Simulation summary

At the r2SCAN+rVV10 level, La₃RhBi(001) surface (#62) shows a surface energy σ of 0.90 J/m2.
At the r2SCAN level, Er₂(SeO₃)₃(111) surface (#2) (remark: 4f levels left out) shows a valence band maximum below the vacuum level of 7.28 eV.
Experiment gives CaSiO3 (P-1) a formation enthalpy of -1630 kJ/mol, or -3.379 eV/atom (wollastonite, 298 K, derived from reaction equilibria, phase equilibrium experiments). According to r2SCAN+rVV10, breyite (CaSiO₃) has an E_f of -3.31 eV atom⁻¹.
According to PBEsol, monoclinic Nb₆C₅ has a bulk modulus B0 of 258 GPa.
At the r2SCAN level, Hf₂AuAl₃ (#166) shows a modulus of elasticity in shear of 95 GPa and a Young's modulus E of 233 GPa.
According to r2SCAN, Ta₃Al₂Si₄(201) surface (#5) has an E_vac − EF of 4.37 eV.
At the r2SCAN level, Li2HgSiO4 (Pmn21) shows a mass density of 5.70 g/cm^3, a formation energy with respect to competing phases of 13 meV per atom and a cohesive energy of 4.59 eV atom⁻¹.
According to the study of a molecule's splitting in DFT (r2SCAN, on a path from the gas that only a learned potential relaxed), the (100) surface of HfZrP (Pnnm) (remark: on (100)) has an activation barrier Ea for dissociative adsorption of H₂(g) calculated with the r2SCAN functional of 0 eV.
According to r2SCAN, Fe₁₃Co₃ (#123) has a maximum on-site magnetic moment of 2.84 μ_B, a magnetization of 2.52 T, a magnitude of the spin polarization at the Fermi level of 47 % and a magnetic energy difference ΔE = E_other − EFM (lowest-energy other order) of 195 meV per magnetic atom.
When Ag2PbP2O7 (P-1) is measured, the volume is 14.17 Å³/atom (diffraction). At the HSE06 level, Ag₂PbP₂O₇ (#2) shows an atomic volume of 14.7 Å^3/atom.
At the r2SCAN level, Y3AlO6 (Cmc21) shows a mass density of 4.96 g/cm^3, a formation energy with respect to competing phases of 15 meV per atom and a cohesive energy of 7.04 eV atom⁻¹.
As measured, Mg2TiO4 (Fd-3m) has a density of 3.52 g/cm³ (293 K). At the r2SCAN level, Mg2TiO4 (I4/mmm) shows a mass density of 3.44 g/cm^3, a formation energy with respect to competing phases of 416 meV per atom and a cohesive energy of 5.53 eV atom⁻¹.
At the r2SCAN level, Ti₂PtN(150) surface (#63) shows an E_vac − EF of 3.83 eV.
According to r2SCAN+rVV10, LiAlSe2 (Pna21) has an electron effective mass for density of states calculations of 0.35 mₑ, a m*_DOS,h of 1.58 mₑ, a minimum interband spacing to the next-higher band over near-edge electron states of 0.45 eV, a m*e along the lightest axis of 0.29 mₑ, a largest principal value of the conduction-band effective mass tensor of 0.43 mₑ and an energy separation between the CBM and the opposite-spin conduction band edge of 0.00 eV.
According to r2SCAN, Mg₄Ag₂Ga₅(104̄) surface (#10) has an E_vac − EF of 4.17 eV.
At the PBEsol level, Nb₁₂InSn₃(100) surface (#47) shows a surface energy σ of 2.19 J/m2.
According to r2SCAN, Ti2CN (P4/mmm) has an E_f of -1.50 eV atom⁻¹.
As measured, ZnIn2S4 (phase not stated) has a band gap of 2.6 eV (single crystal, photoelectric measurements). According to HSE06, ZnIn2S4 (I-4) has a calculated bandgap of 2.65 eV.
At the HSEsol level, CaAg₈Mg₁₅Ga₈Te₃₂ (#82) shows an E_f of -0.69 eV atom⁻¹.
According to r2SCAN+rVV10, Sm₁₆OsZn₇Sb₃₂ (#121) (remark: 4f moments left out; the magnetic order is undecided) has a maximum on-site magnetic moment of 0.57 μ_B, a magnetization of 0.00 T, a magnitude of the spin polarization at the Fermi level of 0.00 % and a magnetic energy difference ΔE = E_other − EFM (lowest-energy other order) of -2 meV per magnetic atom.
In experiments on Ca3Al2O6 (Pa-3), the formation enthalpy is -3587.8 kJ/mol (298.15 K). At the r2SCAN level, Ca₃Al₂O₆ (#1) shows an E_f of -3.18 eV atom⁻¹.
At the the study of doping limits (r2SCAN, against HSE06's band edges) level, Ba₅OS₄ (#79) shows an n-type doping limit below the conduction band minimum of -0.91 eV, a p-type doping limit above the VBM of 1.22 eV and a minimum of the electron and hole doping limits of -0.91 eV.
At the r2SCAN level, a (202̄5)-oriented surface of boron carbide (B₁₃C₂) shows a surface energy σ of 2.86 J/m2.
According to r2SCAN, NaLuCl₄ (#60) has an electronic contribution to the dielectric constant from r2SCAN of 2.71.